First-principles data

When HfTi2C2N in I4mm is calculated with HSE03+SOC, the calculated electronic band gap is 0.00 eV.
When double perovskite Ba2YOsO6(110) surface (5.9 Å film) is calculated with HSE06 (remark: not the ground state), the calculated electronic band gap is 1.36 eV.
When the (010) surface of CaLa2ZrO6 in P21/c (12.0 Å film) is calculated with HSE06, the calculated electronic band gap is 4.54 eV.
When Ca2IrPdZn(100) surface in Imm2 (6.2 Å film) is calculated with PBEsol, the calculated electronic band gap is 0.00 eV.
We ran HISS on SrPt2ZnGe(100) surface in I-4m2 (8.7 Å film) and found that its calculated electronic band gap is 0.00 eV.
When TiNb2Cu12 in I4/m is calculated with HSE06, the calculated electronic band gap is 0.00 eV.
We ran BLYP on Cd4HgS3Te2(010) surface in Cm (8.6 Å film) and found that its calculated electronic band gap is 1.52 eV.
When MgSiPAs(010) surface in Cc (16.5 Å film) is calculated with r2SCAN, the calculated electronic band gap is 1.25 eV.
We ran vdW-DF-cx on Rh2Co3Ni in P3m1 and found that its calculated electronic band gap is 0.00 eV.
We ran HSEsol on bcc Ta(001) surface (8.2 Å film) and found that its calculated electronic band gap is 0.00 eV. Experimentally, bulk Ta (Im-3m) has a band gap of 0 eV (a metal, no gap).
When LaIr2GeP(100) surface in P4/nmm (8.3 Å film) is calculated with r2SCAN, the calculated electronic band gap is 0.00 eV.
We ran r2SCAN on ScRu4Sn3 in I4/mmm and found that its calculated electronic band gap is 0.00 eV.
When InBiO2 in R-3m is calculated with HISS, the calculated electronic band gap is 0.00 eV.
When IrCo2Ni2Al5(110) surface in P4mm (8.2 Å film) is calculated with PBEsol+DMFT, the calculated electronic band gap is 0.00 eV.
We ran PBEsol on Mg3Pt2PdGa3 in P-62m and found that its calculated electronic band gap is 0.00 eV.
We ran HSE12 on BaVRuO6(11-20) surface in P312 (10.2 Å film) (remark: not the ground state) and found that its calculated electronic band gap is 2.64 eV.
We ran N12 on an ultrathin sheet of AlB2N3 in P63/mcm (1 layer) and found that its calculated electronic band gap is 3.69 eV.
When SnGe4S3Te2(11-20) surface in R3m (6.0 Å film) is calculated with HSE06, the calculated electronic band gap is 0.82 eV.
When Ta6PdPt in Pm-3 is calculated with r2SCAN, the calculated electronic band gap is 0.00 eV.
When a thin (110)-oriented layer of Zr5NO2 (about 10 Å thick (on the ordered crystal's own axes), with Se for the outermost O) is calculated with r2SCAN, the calculated electronic band gap is 0.00 eV.
When the (11-20) surface of Cd3Hg2S2Te3 in R3m (8.8 Å film) is calculated with HISS, the calculated electronic band gap is 2.09 eV.
We ran HSE06 on the (100) surface of Rb2CdF2Cl2 in I4/mmm (6.9 Å film) and found that its calculated electronic band gap is 4.91 eV.
When Si2GeSn in Fmm2 is calculated with HISS, the calculated electronic band gap is 0.56 eV.
We ran LDA on BiIn3S6 in P21/m and found that its calculated electronic band gap is 1.46 eV.